Simulation summary

crystal & symmetry & case & expt. & theory & remark & result \\
\hline
Cs$_{2}$Te$_{5}$ & C2/m & - & - & r2SCAN meta-GGA & - & transverse elastic wave velocity in the polycrystal 1.224 km/s; elastic Debye temperature θ$_{D}$ 115.2 K \\
In$_{2}$ZnCu$_{2}$Se$_{5}$ & Cm & - & - & r2SCAN meta-GGA & - & mean distance d$_{avg}$ of the 4 nearest atoms from the Zn site 2.474 Å \\
BeHF & I2$_{1}$2$_{1}$2$_{1}$ & -2% biaxial strain in the (100) plane & - & DFT (PBEsol) & - & wavenumber of the lowest-lying optical phonon at the Brillouin zone centre (negative if imaginary) 128.9 1/cm; direction-averaged optical dielectric constant 2.205; zero-frequency electronic refractive index (directional average) 1.485 \\
CuMgF$_{4}$ & P2$_{1}$/c & - & - & PBE0 & - & calculated VBM–CBM gap 5.52 eV \\
V4CuGa & Cmmm & - & - & DFT-LDA & doubtful: it includes the strain energy of another functional's geometry & heat of formation 0.01 eV/atom \\
Rh2CuAl3 & P4/mmm & - & - & LAK & - & mean atomic volume 13.5 A^3/atom \\
PtRhHf & Imm2 & - & - & HSE06 hybrid DFT & doubtful: it relaxed to a cell whose proportions differ from the given one's by over 8% & density of states within about 0.2 eV of the Fermi energy 0.470 states/eV per atom; Fermi velocity averaged over the Fermi surface 4.787 10⁵ m/s \\
MoRuNi2 & I-4m2 & - & - & r2SCAN meta-GGA & - & density of states within about 0.2 eV of the Fermi energy 0.907 states/eV per atom; Fermi velocity averaged over the Fermi surface 2.849 10⁵ m/s; intraband plasma frequency ω$_{p}$ (isotropic average) 4.441 eV; in-plane Drude plasma frequency 4.368 eV; Drude plasma frequency for light polarized along c 4.582 eV; direction-averaged resistivity scaling figure of merit (ρ$_{0λ}$) 9.543 10⁻¹⁶ Ω m² \\
CdHgTe$_{2}$ & P3m1 & on the lattice of PbCdTe2 & - & HSE06 hybrid DFT & - & calculated direct band gap 0.411 eV \\
Al$_{2}$Cr & P6/mmm & - & - & r2SCAN meta-GGA & - & density 4.342 g/cm^3; average nearest-neighbour interatomic distance 2.499 Å; lattice constant a 4.270 Å; cell length c 2.567 Å; mean distance d$_{avg}$ of the 3 nearest atoms from the Al site 2.465 Å \\
Au$_{2}$Pt$_{3}$ & R$\bar{3}$m & +3% shear strain between [11-20] and [0001] & - & HSE06 hybrid DFT & - & calculated VBM–CBM gap 0.00 eV \\
BaFr$_{2}$Cl$_{4}$ & I4/mmm & - & - & BLYP+SOC & - & heat of formation -2.25 eV/atom \\
V4S3O3 & C2 & - & - & DFT (PBEsol) & - & mean atomic volume 13.9 A^3/atom \\
beta-InCl & Cmcm & - & InCl (P213): volume = 29.56 Å³/atom (diffraction) & r2SCAN meta-GGA & - & mean atomic volume 29.5 A^3/atom \\
Mo2PtRh & I4/mmm & - & - & DFT (PBEsol) & - & incompressibility 302 GPa \\
Zn$_{5}$Cd$_{2}$S$_{4}$Se$_{3}$ & R3m & - & - & Stillinger-Weber (force field) & - & mean atomic volume 22.4 A^3/atom \\